First-principles data

Within r2SCANh, layered LiCoO2 [R-3m] is found to have a mean atomic volume of 7.9 Å^3/atom. When it is measured, the volume is 8.06 Å³/atom (diffraction). KTiO(AsO4) [Pna21] was studied in r2SCAN+rVV10, where its mean atomic volume equals 14.4 Å^3/atom. In the lab, it shows a volume of 14.56 Å³/atom (diffraction). Within HSEsol, α-calcium tetraborate is found to have a mean atomic volume of 9.7 Å^3/atom. Within vdW-DF3-opt2, otavite (CdCO3) [R-3c] is found to have a mean atomic volume of 11.5 Å^3/atom. Experimentally, it has a volume of 11.39 Å³/atom (diffraction). orthorhombic zinc monoantimonide [Pbca] was studied in HSEsol, where its mean atomic volume equals 23.8 Å^3/atom. Experimentally, it has a volume of 24.41 Å³/atom (diffraction). livingstonite (HgSb4S8) was studied in revPBE+D3, where its mean atomic volume equals 22.4 Å^3/atom. Measurements on it find a volume of 24.06 Å³/atom (diffraction). Within revPBE+D3, MnBr2 (manganese(II) bromide) [P-3m1] (remark: D3 may have made this false) is found to have a mean atomic volume of 25.4 Å^3/atom. Within RPBE, antifluorite potassium oxide is found to have a mean atomic volume of 24.4 Å^3/atom. When it is measured, the volume is 22.22 Å³/atom (diffraction). Within LAK, Er3Al5O12 (erbium aluminum garnet) [Ia-3d] is found to have a mean atomic volume of 10.8 Å^3/atom. When Er3Al5O12 (Ia-3d) is measured, the volume is 10.72 Å³/atom (102 K, diffraction). LaPt intermetallic [Cmcm] was studied in vdW-DF2, where its mean atomic volume equals 28.3 Å^3/atom. Ba6BiB3S12 [P2_1/c] was studied in PBE0, where its mean atomic volume equals 26.0 Å^3/atom. When it is measured, the volume is 25.68 Å³/atom (293 K, diffraction). Within HSE06, thallium mercury selenide (Tl2Hg3Se4) [C2/c] is found to have a mean atomic volume of 31.2 Å^3/atom. When it is measured, the volume is 27.26 Å³/atom (293 K, diffraction). Sr3Cu2Sc2O5S2 [I4/mmm] was studied in revPBE+D3, where its mean atomic volume equals 15.0 Å^3/atom. Experiment gives it a volume of 15.42 Å³/atom (diffraction). Within optB86b-vdW, xenotime erbium phosphate is found to have a mean atomic volume of 11.7 Å^3/atom. Measurements on ErPO4 (I41/amd) find a volume of 11.73 Å³/atom (diffraction). rhodium silicide (Rh2Si) [Pnma] was studied in RPBE, where its mean atomic volume equals 13.7 Å^3/atom. RbCu2VS4 [Ama2] was studied in vdW-DF2, where its mean atomic volume equals 24.8 Å^3/atom. In experiments on RbCu2VS4 (Ama2), the volume is 22.71 Å³/atom (293 K, diffraction). Within PBEsol, Nb5Si3 (pentaniobium trisilicide) [I4/mcm] is found to have a mean atomic volume of 15.8 Å^3/atom. As measured, Nb5Si3 (I4/mcm) has a volume of 15.91 Å³/atom (diffraction). LuNi2B2C (lutetium nickel borocarbide) [I4/mmm] was studied in PBE+D3, where its mean atomic volume equals 10.3 Å^3/atom. Within r2SCAN, K2Hg3Sn2S8 [Aea2] is found to have a mean atomic volume of 28.4 Å^3/atom. Experiment gives it a volume of 27.20 Å³/atom (293 K, diffraction). senarmontite (antimony trioxide) was studied in optB86b-vdW, where its mean atomic volume equals 17.3 Å^3/atom. Measurements on Sb2O3 (Fd-3m) find a volume of 17.10 Å³/atom (diffraction). Within PBE0, perite PbBiO2Cl is found to have a mean atomic volume of 19.8 Å^3/atom. Measurements on PbBiO2Cl (Cmcm) find a volume of 19.49 Å³/atom (diffraction). Within OFR2, δ3-molybdenum mononitride is found to have a mean atomic volume of 10.0 Å^3/atom. In the lab, it shows a volume of 10.01 Å³/atom (diffraction). PdSn2 intermetallic [I4_1/acd] was studied in vdW-DF-cx, where its mean atomic volume equals 21.6 Å^3/atom. When it is measured, the volume is 21.37 Å³/atom (diffraction). Within r2SCAN+D4, orthorhombic chromium monoboride is found to have a mean atomic volume of 8.2 Å^3/atom. In the lab, CrB (Cmcm) shows a volume of 8.55 Å³/atom (diffraction).